Computed values

- hexagonal Sr3As2P (P-62m): HSE06 atomic volume 30.0 Å3/atom
- tetragonal Cd2SSe (I4_1/amd): TM enthalpy of formation -0.56 eV/atom
- tetragonal Cd2AgZn (P4mm), on the lattice of Au2AgZn: HSE06 (remark: doubtful) avg. Fermi velocity vF 15.74 10⁵ m/s
- tetragonal Al3N2P (I-4m2): vdW-DF-cx enthalpy of formation -1.01 eV/atom
- orthorhombic Be2SnZn2Se5 (Imm2): r²SCAN atomic volume 22.3 Å3/atom
- BeCd2Se3 (P3m1): PET-OMat-S (machine-learned potential) elastic modulus C44 17.51 GPa, polycrystalline Poisson's ratio ν (Hill average) 0.342, isotropic aggregate VP 3.805 km s⁻¹, transverse elastic wave velocity in the polycrystal 1.867 km s⁻¹, elastic-constant Debye temperature TD 212.0 K
- tetragonal Ru3Al2Si (P4/mmm): PBEsol B0 238 GPa
- cubic MgPtIn (F-43m): optPBE-vdW lowest zone-center optical phonon frequency (negative if imaginary) 132.8 cm^-1
- tetragonal BaTiRuAs2 (I-4m2): PBEsol intrinsic resistivity at 300 K 48.7 μΩ-cm
- orthorhombic Cu2CdPbS2Se2 (Fmm2): PBEsol (remark: without LO-TO splitting) ω_max(Γ) 286 cm^-1
- hexagonal-diamond Ge (P63/mmc): PBEsol lowest zone-center optical phonon frequency (negative if imaginary) 50.81 cm^-1, directionally averaged lattice thermal conductivity κL at 300 K 41.01 W/m·K, phonon thermal conductivity perpendicular to the c-axis at 300 K 41.83 W/m·K, lattice thermal conductivity κL along c at 300 K 39.35 W/m·K, isotopically pure lattice thermal conductivity κ_pure at 300 K, averaged over x, y and z 45.62 W/m·K; vs lab value: Ge (Fd-3m): thermal conductivity = 60 W/(m K) (300 K, handbook value); Ge (diamond cubic, Fd-3m): thermal conductivity = 58.6 W/(m K) (298 K); Ge (diamond, Fd-3m): thermal conductivity = 0.6 W/(cm K), or 60 W/(m K) (300 K)
- Pb5STe4 (R-3m): PBEsol theoretical band-gap energy 0.50 eV
- CdHg4SeTe4 (R3m): GAM atomic volume 38.0 Å3/atom
- trigonal Ta2Nb2CN (P3m1), +2% biaxial strain in the (0001) plane: PBEsol atomic volume 13.9 Å3/atom
- orthorhombic CoGe2 (cobalt digermanide) (Cmce), +3% biaxial strain in the (100) plane: r²SCAN (remark: without LO-TO splitting) ω_max(Γ) 278 cm^-1
- cubic TiMnNiAl (F-43m): HSE06 (remark: doubtful: it includes the strain energy of another functional's geometry) enthalpy of formation -0.18 eV/atom